Computed values

LDA gives F1 H1 In1 in #216 a volume per atom of 13.3 Å^3/atom.

LDA gives SnGe3Se4 in Pm (-3% biaxial strain in the (001) plane) a strain-induced change in total energy of 13.40 meV per atom and a direction-averaged in-plane stress σip (positive for tension) of -3.091 GPa.

PBE0@PBE predicts that cadmium chloride (CdCl2) in #166 has a computed minimum direct band gap of 5.685 eV. In experiments on CdCl2 (R-3m), the band gap is 6.4 eV (single crystal, near-normal-incidence reflectance).

PBE gives Ce1 N1 O4 in #63 (+1.5% strain applied along the [100] axis) a lattice parameter along the a axis of 5.365 angstrom, a cell parameter along the b axis of 9.091 angstrom, a length of lattice vector c of 8.443 angstrom, a ρ of 3.518 g/cm^3, an avg. NN distance rNN of 1.567 angstrom and a shortest center-to-vertex distance in the N coordination polyhedron of 1.293 angstrom.

PBE+D3(BJ) predicts that As1 In3 P2 in #156 has a volume per atom of 26.4 Å^3/atom.

LDA predicts that Ga1 N2 Y1 in #123 (at 3 GPa) has an elastic constant C44 of 108.1 GPa.

PBEsol gives Co2 Ni1 Ru1 Si8 in #12 (-1% equibiaxial strain in (100)) a volume per atom of 13.0 Å^3/atom.

PBE predicts that C1 N3 V4 in #156 (uniaxial strain ∥ [11-20]: -2.25%, transverse dimensions constant) has a N(E) within ~0.2 eV of EF of 0.707 states/eV per atom, a strain-induced change in total energy of 4.476 meV per atom and a stress along the uniaxial loading direction (positive for tension) of -5.768 GPa.

EAM (force field) gives TaW in Cmmm (+3% uniaxial strain along [100]) (remark: without LO-TO splitting) a highest Γ-point phonon frequency of 195 1/cm.

PBE predicts that yttrium orthoferrite (YFeO3) in #221 has a bulk modulus of 162 GPa.

PET-OMAD-S (machine-learned potential) predicts that L12 LuAl3 in Pm-3m (+2% biaxial strain in the (001) plane) has a volume per atom of 18.5 Å^3/atom.

PBE+D3(BJ) gives γ-silver sulfide iodide an electron effective mass of 0.19 mₑ.

LDA gives ordered NiP0.5As0.5 in #187 (+2% equibiaxial strain in (0001)) a lowest optical phonon frequency at Γ (imaginary shown as negative) of 93.54 1/cm.

r²SCAN predicts that La1 Lu1 O6 Sc2 in #164 (+1% equibiaxial strain in (0001)) has a computed minimum direct band gap of 3.513 eV.

PBEsol gives Al1 Co4 Li1 Se8 in #216 a computed band-gap energy of 0.26 eV.

revPBE+D3 predicts that ordered Ga0.5Al0.5P in #8 has a harmonic mean of the directional hole effective masses of 0.346 mₑ.